Calculated properties

Formula & Space group & System & Functional & Remark & Result & expt. \\
\hline
Ru3TaTiW & P3m1, trigonal & - & r2SCAN+SOC & - & density of states within about 0.2 eV of the Fermi level 1.176 states/eV per atom & - \\
KNa2LaI6 & R3 & - & AM05 & - & computed smallest direct gap 3.168 eV & - \\
AuLiPt4Rh6 & I4/mmm, tetragonal & - & r²SCAN & - & volume 14.4 Å³ per atom & - \\
Al2MgSe4 & I-4, tetragonal & - & SOGGA & - & hole mass (harmonic mean over directions) 0.957 m_e; shear modulus (Hill average) 18.42 GPa; Young's modulus (Hill average) 47.20 GPa; elastic constant C11 52.06 GPa; elastic constant C12 22.42 GPa & - \\
NbP2 & C2/m & +1% biaxial strain in the (001) plane & PET-OMat-S (machine-learned potential) & without LO-TO splitting & highest zone-center phonon frequency 389 cm⁻¹ & - \\
SrHg2In2 & I4/mmm & on the lattice of SrHg2Al2 & MS-PBEl & - & density of states within about 0.2 eV of the Fermi level 0.326 states/eV per atom & - \\
AgCa2Pt3 & R-3m, rhombohedral & - & PBEsol & without LO-TO splitting & highest zone-center phonon frequency 240 cm⁻¹ & - \\
MgTiRuIr & F-43m & +2% biaxial strain in the (111) plane & OFR2 & - & computed band gap 0.00 eV & - \\
Br2Sn & C2/m, monoclinic & ε_[100] = +1.5%, uniaxial & rVV10 & without LO-TO splitting & highest zone-center phonon frequency 152 cm⁻¹ & - \\
AsIn & P4_2/mnm, tetragonal & - & r²SCAN & - & elastic Debye temperature 153.1 K & AsIn (F-43m): Debye temperature = 249 K (bulk value) \\
ordered Ge0.1Sn0.9 & R3m, rhombohedral & ε_biax = +3% in the (0001) plane, all other strains zero & PBEsol & - & density of states within about 0.2 eV of the Fermi level 0.118 states/eV per atom; energy relative to the unstrained cell 18.35 meV/atom; mean in-plane stress, positive in tension 2.662 GPa & - \\
B2 InRh & - & - & HSE06 & - & volume 16.4 Å³ per atom & volume = 16.32 Å³/atom (diffraction) \\
Cs2HgSe4Si & I-42m, tetragonal & - & BLYP & - & lowest optical phonon at the zone centre (negative if imaginary) 23.45 cm⁻¹ & - \\
C7Si4Ti3 & R3m, rhombohedral & - & MACE-MPA-0 (machine-learned potential) & - & formation energy -0.14 eV per atom & - \\
GaGeSbSe4 & R3m, rhombohedral & - & r²SCAN & doubtful: it includes the strain energy of another functional's geometry & formation energy -0.31 eV per atom & - \\
C4Hf3Nb & Pm-3m, cubic & - & HSE06 & - & volume 12.1 Å³ per atom & - \\
MgNY3 & Pm-3m, cubic & - & MACE-MPA-0 (machine-learned potential) & - & longitudinal speed of sound in a polycrystal 5.404 km/s; transverse speed of sound in a polycrystal 3.112 km/s; elastic Debye temperature 360.6 K & - \\
CaZn2PBr3 & Pm & - & PET-OMAD-S+D3(BJ) (machine-learned potential) & - & volume 25.0 Å³ per atom & - \\
AlNiTi & P6_3/mmc, hexagonal & - & HSE06 & - & density of states within about 0.2 eV of the Fermi level 0.456 states/eV per atom & - \\
AlY2Zn & Fm-3m, cubic & - & LDA & - & density of states within about 0.2 eV of the Fermi level 0.655 states/eV per atom; mean Fermi velocity 3.407 10⁵ m/s & - \\
NbO4Sr2 & I4/mmm, tetragonal & at a pressure of 5 GPa & r²SCAN & - & lowest optical phonon at the zone centre (negative if imaginary) 105.4 cm⁻¹ & - \\
CoGe2 & Cmce, orthorhombic & (100) in-plane biaxial strain of +3% & HSE06 & - & density of states within about 0.4 eV of the Fermi level 0.284 states/eV per atom; energy relative to the unstrained cell 21.85 meV/atom; mean in-plane stress, positive in tension 7.842 GPa & - \\
ZrTiPd & P4/mmm & - & r2SCAN-L & - & volume 18.2 Å³ per atom & - \\
AlSi2Zr6 & P-62m, hexagonal & - & PET-OMAD-S (machine-learned potential) & - & shear modulus (Hill average) 44.09 GPa; Young's modulus (Hill average) 116.8 GPa; elastic constant C11 174.4 GPa; elastic constant C12 85.15 GPa; elastic constant C13 89.05 GPa; elastic constant C33 130.4 GPa & - \\